Computed values

- Ta3Hf4ZrSi8 [Pmm2]: PET-OMat-S (machine-learned potential) formation energy per atom -0.4 eV atom⁻¹
- AlB$_{3}$N$_{3}$As [P3m1, trigonal], at 4 GPa: PBE+D3(BJ) V/N 10 Å^3/atom
- InGa3Al2N6 [Cm], +1.5% biaxial strain in the (001) plane: GGA-PBE electron effective mass 0.17 m₀
- AuCuSn$_{2}$ [P3m1, trigonal], +1% uniaxial strain along [0001]: r²SCAN mean transverse strain ε$_{trans}$ -0.260 %
- Ga$_{3}$PAsSb [Cm, monoclinic]: MACE-MPA-0 (machine-learned potential) lowest optical-branch frequency at the BZ center (negative for an imaginary mode) 68.22 cm^-1
- NaBaF3 [Pm-3m]: PBEsol+D3(BJ) calculated band gap E$_{g}$ 6.1 eV
- HfTiSe4 [I-4m2], at 5 GPa: GGA-PBEsol calculated band gap E$_{g}$ 0.0 eV
- CdZnNb$_{2}$S$_{7}$ [C2, monoclinic]: GGA-PBEsol unit cell dimension a 7.463 angstrom, lattice parameter b 10.76 angstrom, unit-cell parameter c 6.408 angstrom, crystal density 3.835 g/cc, average nearest-neighbor distance 2.289 angstrom, interaxial angle β in the conventional cell 98.35 deg
- Ga$_{2}$AlP$_{3}$ [Imm2, orthorhombic], +2.25% shear strain between [001] and [100]: GGA-PBE average nearest-neighbor distance 2.373 angstrom, shortest bond length from Al to its first coordination sphere 2.370 angstrom, longest Al–neighbour distance in the first coordination sphere 2.392 angstrom
- InGaAsSb [Pmm2], -0.8% biaxial strain in the (100) plane: GGA-PBEsol longest Sb–neighbour distance in the first coordination sphere 2.768 angstrom, strain component in the direction normal to (100) 0.539 %
- w-BN: PBEsol+D3(BJ) V/N 6 Å^3/atom; vs measured: BN (F-43m): volume = 5.91 Å³/atom (diffraction)
- Cd$_{4}$SeTe$_{3}$ [Pmm2, orthorhombic], -3% biaxial strain in the (100) plane: GGA-PBEsol hole conductivity effective mass (directional harmonic mean) 0.152 m₀, strain energy 13.11 meV per atom, mean in-plane stress (negative in compression) -2.012 GPa